First-principles data

With r2SCAN+rVV10, we obtain for CsNaSnO3 (Cmcm, orthorhombic) a formation energy of -1.9 eV/atom. Calculations on Ti4CBi2 (Pmma, orthorhombic) with hybrid DFT (HSE06) yield a theoretical band gap of 0.0 eV. Calculations on LaGdCuO4 (I4mm, tetragonal) with DFT (r2SCAN) yield a formation energy of -2.9 eV/atom. Calculations on LuCoGeH2 (P-6m2) with r2SCAN+rVV10 yield a volume of 11 Å³/atom. Calculations on TlBiO2 (P-4, tetragonal) with r2SCAN+rVV10 yield a density of 9.51 g/cm³, an energy above competing phases of 6 meV/atom and a cohesive energy of 3.75 eV/atom. With DFT (r2SCAN), we obtain for KBa2Zn2N3 (I4/mmm, tetragonal) a shear modulus of 22 GPa and a Young's modulus of 57 GPa. Calculations on Ag3Pd5O12 (Immm, orthorhombic) with DFT (r2SCAN) yield a net magnetic moment of 0.0 μB/atom. Calculations on perovskite CaCrO3 with r2SCAN+U yield a formation energy of -2.6 eV/atom. Calculations on LiBaBr3 (Cmcm) with HSEsol yield a theoretical band gap of 5.0 eV. With hybrid DFT (HSE06), we obtain for LiScO2 (lithium scandate) (I4_1/amd, tetragonal) a theoretical least direct gap of 5.78 eV. With r2SCAN+U, we obtain for Li3Fe3SbO8 (C2/m, monoclinic) a largest atomic moment of 4.01 μB, a magnetisation of 0.00 T and a lead of parallel spins over the best other order of -2 meV per magnetic atom. With r2SCAN+rVV10, we obtain for PbF2 (P-62m) a density of 8.90 g/cm³, an energy above competing phases of 15 meV/atom and a cohesive energy of 4.20 eV/atom. When PbF2 (phase not stated) is measured, the density is 8.445 g/cm³ (298 K) and the cohesive energy is 3.51 eV per atom (heats of formation). Calculations on HfTe5 (hafnium pentatelluride) (Cmcm, orthorhombic) with r2SCAN+rVV10 yield a volume of 34 Å³/atom. As measured, it has a volume of 32.95 Å³/atom (diffraction). Calculations on RbV3O6 (P2_1/c, monoclinic) with r2SCAN+U yield a formation energy of -2.4 eV/atom. Calculations on Mn4NBr5 (I4_1/a, tetragonal) with r2SCAN+U+rVV10 yield a net magnetic moment of 0.0 μB/atom. With DFT (r2SCAN), we obtain for elpasolite Rb2KGaF6 a density of 3.84 g/cm³, an energy above competing phases of -17 meV/atom and a cohesive energy of 4.09 eV/atom. Calculations on BaGeF6 (barium hexafluorogermanate) (R-3m, rhombohedral) with r2SCAN+rVV10 yield a volume of 14 Å³/atom. Measurements on it find a volume of 13.63 Å³/atom (diffraction). With DFT (r2SCAN), we obtain for K2Au7Zn3 (P-6m2) a net magnetic moment of 0.0 μB/atom. With DFT (r2SCAN), we obtain for CuMg3O4 (C2/m, monoclinic) a formation energy of -2.4 eV/atom. Calculations on InSiS3 (R-3, rhombohedral) (no spin) with DFT (r2SCAN) yield a theoretical least direct gap of 2.31 eV. Calculations on spinel Lu2MgS4 with DFT (r2SCAN) yield a volume of 24 Å³/atom. Experiment gives it a volume of 23.44 Å³/atom (diffraction). With DFT (r2SCAN), we obtain for VAl (Cmmm) a bulk modulus of 113 GPa. Calculations on TaW2 (Fmmm, orthorhombic) with DFT (r2SCAN) yield a density of 18.44 g/cm³, a cohesive energy of 8.03 eV/atom and a states at Fermi level of 0.41 per eV per atom. With DFT (r2SCAN), we obtain for alpha-arsenic telluride a net magnetic moment of 0.0 μB/atom. With hybrid DFT (HSE06), we obtain for Sc2RhAgBi2 (P-4m2, tetragonal) a theoretical band gap of 0.2 eV. With r2SCAN+U+rVV10, we obtain for SrFeScO4 (P-1, triclinic) a volume of 14 Å³/atom. With r2SCAN+rVV10, we obtain for Hf3Se2S4 (P3m1) a formation energy of -1.7 eV/atom. Calculations on Ni2Al (P6_422, hexagonal) with a learned potential, which relaxed it where DFT didn't yield a volume, as a learned potential alone relaxes it of 11.48 Å³ per atom, a formation energy, as a learned potential alone relaxes it of -0.441 eV per atom and an energy above rivals, as a learned potential alone relaxes it of 90 meV per atom. With hybrid DFT (HSE06), we obtain for NaBaH3 (I4/mcm) a theoretical band gap of 3.3 eV. Calculations on Y4Cu5Ge3 (P-6m2, hexagonal) with DFT (r2SCAN) yield a net magnetic moment of 0.0 μB/atom. With hybrid DFT (HSE06), we obtain for SrCaP4O12 (C2) a volume of 15 Å³/atom. Calculations on Mn5P3 (Imm2, orthorhombic) with DFT (r2SCAN) yield a theoretical band gap of 0.0 eV.